[HISS] BeSnPAs (I2₁2₁2₁), Bi replacing Sn, 1/10 substitution (remark: doubtful): calculated widest gap near the Fermi level = 0.563 eV
[HSE06] B1 magnesium monoxide, Nb replacing Mg, 6.25% Nb substitution: calculated widest gap near the Fermi level = 4.215 eV, calculated gap between filled and empty levels = 1.983 eV, net spin moment of the cell = 3 μB, largest spin moment on one atom = 1.689 μB [measured: undoped MgO (Fm-3m): band gap 7.8 eV (direct)]
[PBEsol] LaFI₂, Y replacing La in a sheet, 1/9 substitution: calculated widest gap near the Fermi level = 2.591 eV, calculated gap between filled and empty levels = 2.591 eV
[r2SCAN] Ga₈PAs₇ (P2), In replacing Ga (site 3 of 4), 1/16 substitution: calculated widest gap near the Fermi level = 1.026 eV, calculated gap between filled and empty levels = 1.026 eV
[PBEsol] YAB (YAl3B4O12) (R32), Ge substituting for B (site 1 of 2), 1 in 8 (remark: doubtful): calculated widest gap near the Fermi level = 2.332 eV [measured: undoped YAl3B4O12 (R32): optical gap 7.29 eV (vacuum-ultraviolet transmission cutoff)]
[PBEsol] Ca₃BPO₃ (P6₃/mmc), Se replacing P, 1/6 substitution (remark: doubtful: the moment doesn't fit the electron count, so bands are partly filled on this k-mesh): calculated widest gap near the Fermi level = 2.148 eV, calculated gap between filled and empty levels = 0.000 eV
[HSE06] ilmenite-type cadmium metastannate, Mn replacing Sn, 1/8 substitution: calculated widest gap near the Fermi level = 2.885 eV, calculated gap between filled and empty levels = 2.885 eV, net spin moment of the cell = 3 μB, largest spin moment on one atom = 2.821 μB [measured: undoped CdSnO3 (ilmenite, R-3): band gap 3.07 eV]
[DD-r2SCANH] 6H-ZnS (P63mc), Hg substituting for Zn (site 1 of 3), 16.7% Hg: calculated widest gap near the Fermi level = 2.516 eV, calculated gap between filled and empty levels = 2.516 eV [measured: undoped ZnS (6H, P63mc): band gap 3.84 eV]
[LDA] Y₃PO₃ (P1̄): calculated widest gap near the Fermi level = 1.214 eV, calculated gap between filled and empty levels = 1.214 eV
[r2SCAN+rVV10] NbCl3Br (C2/m): calculated widest gap near the Fermi level = 1.219 eV, calculated gap between filled and empty levels = 1.219 eV
[optB88-vdW] In3Ga5Se4S4 (P1): calculated widest gap near the Fermi level = 0.820 eV, calculated gap between filled and empty levels = 0.820 eV
[LDA] PtN2O2 (R-3m), Au substituting for Pt, 1 in 7 (remark: doubtful): calculated widest gap near the Fermi level = 0.614 eV
[HSE06] Cd₃Sn₃WO₁₂ (R3), neutral vacancy on the Sn sublattice, 38-site supercell (remark: doubtful): calculated widest gap near the Fermi level = 1.592 eV
[N12-SX] orthorhombic perovskite zinc metagermanate: calculated widest gap near the Fermi level = 4.224 eV, calculated gap between filled and empty levels = 4.224 eV
[HSE06+D3(BJ)] HfZrSSe3 (P2/m), neutral Zr vacancy (next to 2 S and 4 Se), 24-atom cell: calculated widest gap near the Fermi level = 1.073 eV, calculated gap between filled and empty levels = 1.073 eV
[HISS] copper selenophosphate (I4̄2m): calculated widest gap near the Fermi level = 1.860 eV, calculated gap between filled and empty levels = 1.860 eV [measured: Cu3PSe4 (Pmn21): band gap 1.35 eV (optical band gap)]
[DSH] NbS3-I (P-1): calculated widest gap near the Fermi level = 1.192 eV, calculated gap between filled and empty levels = 1.192 eV [measured: band gap 1.0 eV (photoconduction edge)]
[GAM] In8P5As3 (P3m1), Si substituting for P (site 5 of 5), 1 in 15 (remark: doubtful): calculated widest gap near the Fermi level = 0.302 eV
[r2SCAN+rVV10] Mn₂InTaO₆ (R3), Pb replacing In, 1/4 substitution: calculated widest gap near the Fermi level = 1.300 eV, calculated gap between filled and empty levels = 0.000 eV
[HISS] Fr₂PdSe₂ (Immm): calculated widest gap near the Fermi level = 2.150 eV, calculated gap between filled and empty levels = 2.150 eV
[GW (G₀W₀@HSE06)] InAlN₂ (Cm), B replacing Al (site 2 of 3), 1/8 substitution: calculated widest gap near the Fermi level = 2.726 eV, calculated gap between filled and empty levels = 2.726 eV [measured: Al0.5In0.5N (alloy, wurtzite, P63mc): optical gap 2.56 eV (film, sputtered on sapphire, degenerate n-type 10^20-10^21 cm-3, Burstein-Moss shifted)]
[HSE06] Cd₃Zn₅Se₄Te₄ (R3m): calculated widest gap near the Fermi level = 0.951 eV, calculated gap between filled and empty levels = 0.951 eV
[HSE06] chalcopyrite magnesium germanium diarsenide, B replacing Ge, 1/8 substitution: calculated widest gap near the Fermi level = 1.559 eV, calculated gap between filled and empty levels = 0.000 eV
[r2SCAN+rVV10] BaCa2ZnSe4 (Cmcm), neutral Ca-on-Zn antisite, 32-atom cell: calculated widest gap near the Fermi level = 2.207 eV, calculated gap between filled and empty levels = 2.207 eV